DFT results

Formula  Theory  Volume per atom [A^3/atom]  measured
simple cubic antimony  PBEsol+D3(BJ)  27.5  volume = 31.55 Å³/atom (diffraction)